Calculated properties

[DFT (LDA)] MgTiIrIn in F-43m: volume = 16 Å³ per atom
[r2SCAN+D3(BJ)] ordered SnSSe0.5Te0.5 in P3m1, ε_[1-100] = +0.5%, uniaxial: volume = 26 Å³ per atom
[DFT-PBEsol] Ti5Si in R32: volume = 16 Å³ per atom
[DFT (LDA)] ordered Ba0.25Ca0.75Se in P4/mmm, under 2 GPa pressure: volume = 26 Å³ per atom
[r2SCAN-L] 2H-AuAlO2 in P63/mmc: volume = 11 Å³ per atom
[MS2] Al3Co4Si4 in I-43m: volume = 14 Å³ per atom
[rev-vdW-DF2] As4Se3 in R-3m, ε_[1-100] = +0.75%, uniaxial: volume = 23 Å³ per atom
[optB88-vdW] B11 TiAg in P4/nmm, ε_[110] = +2.4%, uniaxial: volume = 17 Å³ per atom; vs measured: unstrained TiAg (P4/mmm): volume = 17.17 Å³/atom (diffraction)
[DFT (LDA)] 1T-HfS2: volume = 20 Å³ per atom
[DFT (LDA)] InAlP2 in P-4m2, +0.5% biaxial strain in the (110) plane: volume = 22 Å³ per atom
[DFT (r2SCAN)] BaCd3O4 in Cmmm: volume = 18 Å³ per atom
[DFT (r2SCAN)] KLiMg3O4 in Cm: volume = 12 Å³ per atom
[vdW-DF3-opt1] CaIrRuGe2 in I-4m2: volume = 18 Å³ per atom
[DFT (r2SCAN)] Ti3Au in I4/mmm: volume = 17 Å³ per atom; vs measured: Ti3Au (Pm-3m): volume = 17.83 Å³/atom (diffraction)
[EAM (force field)] Zr4NiPd in P4/mmm: volume = 20 Å³ per atom
[DFT-PBEsol] RbHS in P2_1/m, under biaxial strain of +0.75% in the (010) plane: volume = 26 Å³ per atom
[DFT (r2SCAN)] TaNb2C2 in Immm: volume = 13 Å³ per atom
[MACE-MPA-0 (machine-learned potential)] NbRuIrCo in Pmmm, under biaxial strain of +1.6% in the (001) plane: volume = 14 Å³ per atom
[PET-OMat-S (machine-learned potential)] TaGa2Al in I4/mmm: volume = 16 Å³ per atom
[DFT-PBEsol] alpha-AlF3: volume = 11 Å³ per atom; vs measured: volume = 10.90 Å³/atom (diffraction)
[hybrid DFT (HSE06)] CaPbCdO2Br2 in Cm: volume = 22 Å³ per atom
[DFT (r2SCAN)] NbCoGe in P6_3mc: volume = 15 Å³ per atom
[DFT (r2SCAN)] Cu3Au-type Pt3In, ε_[001] = +1.2%, uniaxial: volume = 16 Å³ per atom; vs measured: unstrained Pt3In (Pm-3m): volume = 15.86 Å³/atom (diffraction)
[DFT (LDA)] ordered Ge0.6Si0.4 in Imm2: volume = 21 Å³ per atom